Calculated properties

When trigonal Na2PdC2 (P-3m1) is calculated with HSE06@PBE, the calculated band gap is 1.75 eV. In experiments on it, the smallest direct gap is 2.09 eV (powder, diffuse reflectance).
We ran rVV10 on rhombohedral ordered Hg0.4Zn0.6S (R3m) and found that its calculated band gap is 0.25 eV.
When a (11-20) surface slab of ordered Ga0.5Al0.5As (~10 Å thick ({110} of the parent cubic lattice), outermost As replaced by Sb) is calculated with PBE0@PBE, the calculated band gap is 1.60 eV.
We ran PW91 on orthorhombic HgGeSe2 (Pmn2_1) (remark: doubtful: the k-points may have missed a band edge, or a crossing of bands) and found that its calculated band gap is 0.31 eV.
When the (10-10) surface plane of trigonal Ca2PbF6 (P-3m1) (slab thickness = 3.5 Å) is calculated with RPBE, the calculated band gap is 4.06 eV.
When the (0001) surface of K3P (P63/mmc) (19.4 Å film) is calculated with PBE0@PBE, the calculated band gap is 1.58 eV.
We ran HSE06@PBE on the (10-10) surface plane of bromellite (BeO) (slab thickness = 9.3 Å) and found that its calculated band gap is 7.31 eV. Measurements on bulk BeO (P63mc) find a band gap of 10.5 eV (300 K, average over anisotropy).
When the (0001) surface plane of beta-Si3N4 (P6_3/m) (slab thickness = 5.8 Å) is calculated with PBE0@PBE, the calculated band gap is 4.47 eV. When bulk Si3N4 (amorphous) is measured, the band gap is 5.0 eV (298 K).
We ran GGA-PBEsol on the (110) surface plane of orthorhombic CrCoCu (Imm2) (slab thickness = 10.1 Å) (remark: doubtful) and found that its calculated band gap is 0.00 eV.
When the (110) surface plane of orthorhombic ordered Ba0.5Sr0.5Si2 (C222_1) (slab thickness = 20.0 Å) is calculated with RPBE, the calculated band gap is 0.00 eV.
When CuPt-ordered In0.5Al0.5P is calculated with HSE, the calculated band gap is 2.12 eV. As measured, In0.5Al0.5P (alloy, F-43m) has a smallest direct gap of 2.69 eV (film, 5 K).
We ran HSE06@PBE on monoclinic ordered HfS0.5Se1.5 (Pm) and found that its calculated band gap is 1.30 eV. In experiments on HfS0.5Se1.5 (alloy, P-3m1), the band gap is 1.35 eV (300 K, optical absorption edge).
When the (111) surface plane of cubic Mg2Si (slab thickness = 7.3 Å) is calculated with HSE06@PBE, the calculated band gap is 1.20 eV. Experimentally, bulk Mg2Si (antifluorite, Fm-3m) has a band gap of 0.77 eV (0 K, indirect).
We ran HSE06@PBE on the (001) surface plane of pyrite-type GeO2 (slab thickness = 7.1 Å) and found that its calculated band gap is 3.08 eV. Experimentally, bulk GeO2 (rutile, P42/mnm) has a band gap of 4.68 eV (10 K, optical absorption).
We ran GGA-PBE on the (010) surface of Nb2AsP (Imm2) (3.4 Å film) (remark: doubtful: the gap is so narrow that the bands may be crossed or inverted) and found that its calculated band gap is 0.06 eV.
When tetragonal Sc2Ni2In (P4/mbm) is calculated with r²SCAN, the calculated band gap is 0.00 eV.
When YScTa2O8 (P1) is calculated with r²SCAN, the calculated band gap is 4.01 eV.
We ran HSE06@PBE on the (100) surface plane of monoclinic Al4N3F3 (C2) (slab thickness = 16.4 Å) and found that its calculated band gap is 2.90 eV.
We ran HSE06@PBE on the (11-20) surface plane of trigonal ordered In0.5Ga0.5N (P3m1) (slab thickness = 10.1 Å) and found that its calculated band gap is 1.62 eV. When In0.5Ga0.5N (alloy, wurtzite, P63mc) is measured, the band gap is 1.75 eV (film, 295 K, optical absorption).
We ran HSE on orthorhombic NaAuCu2Hg2I8 (F222) and found that its calculated band gap is 1.51 eV.
We ran HSE06@PBE on tetragonal ZnO (P4_2/mnm) and found that its calculated band gap is 2.58 eV. In experiments on ZnO (phase not stated), the band gap is 3.37 eV (intrinsic ZnO).
We ran PBEsol+D3 on the (11-20) surface of InGaP2 (P3m1) (4.0 Å film) and found that its calculated band gap is 1.88 eV. In experiments on bulk Ga0.5In0.5P (alloy, F-43m), the band gap is 1.98 eV.
We ran PBE+D3(BJ) on a (10-10) surface slab of MgO (~14 Å thick) and found that its calculated band gap is 2.94 eV.
When the (010) surface plane of orthorhombic ordered PdGe0.5Si0.5 (Pmc2_1) (slab thickness = 6.3 Å) is calculated with optB86b-vdW, the calculated band gap is 0.00 eV.